DFT results

formula, symmetry, system, measured, functional, remark, result
cubic Rb2KCoH6, "Fm-3m, cubic", -, -, hybrid DFT (HSE06), -, calculated direct band gap 4.385 eV
monoclinic Sc2In3GaN6, "C2/m, monoclinic", "Vac_In× (site 2 of 2), 36 atoms per supercell", -, vdW-DF2, "doubtful: the moment doesn't fit the electron count, so bands are partly filled on this k-mesh", total spin moment per cell 1.749 μ_B; largest local magnetic moment (spin contribution) 0.188 μ_B
Ti2AlN, R3m, "neutral Al interstitial, 28-atom cell", -, SCAN, "doubtful: the cell, or its vacuum, may be too small for this result", electronic DOS in a window of about ±0.4 eV centered on the Fermi energy 0.366 states/eV per atom
orthorhombic scandium sesquisulfide, "Fddd, orthorhombic", "In_Sc (site 2 of 2), 1/16 substitution", "undoped Sc2S3 (Fddd): band gap = 2.53 eV (powder, diffuse reflection spectroscopy)", hybrid DFT (HSE06), -, calculated width of the largest electronic gap close to E_F 2.002 eV; calculated E_LUMO − E_HOMO 2.002 eV
monoclinic In2Ga2S3Se, "Cm, monoclinic", "2D sheet, layer count 1", -, rev-vdW-DF2, doubtful, ionization potential 6.45 eV
tetragonal RhGa4(001), "P-421c, tetragonal", film thickness 13.0 Å, -, HSE12, -, calculated energy gap 0.00 eV
Ta3Si, P1, -, -, hybrid DFT (HSE06), -, electronic DOS in a window of about ±0.4 eV centered on the Fermi energy 0.472 states/eV per atom
orthorhombic Sr2Rh4ZnGa3, "C222, orthorhombic", "Sn_Ga (4-fold site), 1/9 substitution", -, vdW-DF2, doubtful: it includes the strain energy of another functional's geometry, ΔE_sub 0.47 eV
monoclinic La3Au2Cu4, "C2/m, monoclinic", "La_Au×, vs. pure elements, 27 atoms/cell", -, r²SCAN+SOC, doubtful: it includes the strain energy of another functional's geometry, defect formation enthalpy ΔH_f 2.49 eV
monoclinic Rb3LaCl6, "C2/m, monoclinic", -, -, DFT (r2SCAN), -, mean atomic volume 37.3 A^3/atom
wolframite-type magnesium molybdate, -, -, "MgMoO4 (C2/m): band gap = 4.97 eV (single crystal, optical absorption edge)", DFT (LDA), -, calculated width of the largest electronic gap close to E_F 2.449 eV; calculated E_LUMO − E_HOMO 2.449 eV
Zr4PtSi, P4/mcc, "neutral Pt interstitial, 24-atom cell, from the pure elements", -, DFT-PBEsol, -, defect formation enthalpy ΔH_f 1.79 eV
rhombohedral Ti7NbN8, "R-3m, rhombohedral", "H_N (site 2 of 4), with 12.5% hydrogen", -, r²SCAN+D3(BJ), -, electronic DOS in a window of about ±0.4 eV centered on the Fermi energy 0.375 states/eV per atom
monoclinic Mo2Rh2Pt5(100), "C2/m, monoclinic", film thickness 8.2 Å, -, HSE12s, doubtful: it includes the strain energy of another functional's geometry, surface energy σ 2.27 J m⁻²
tetragonal YZn2Al2, "I4/mmm, tetragonal", "In_Al, 1/10 substitution", -, PET-OMAD-S (machine-learned potential), -, ΔE_sub 0.29 eV
tetragonal CuZn2Al(100), "I4/mmm, tetragonal", film thickness 3.8 Å, -, DFT-PBEsol, -, electronic DOS in a window of about ±0.2 eV centered on the Fermi energy 0.509 states/eV per atom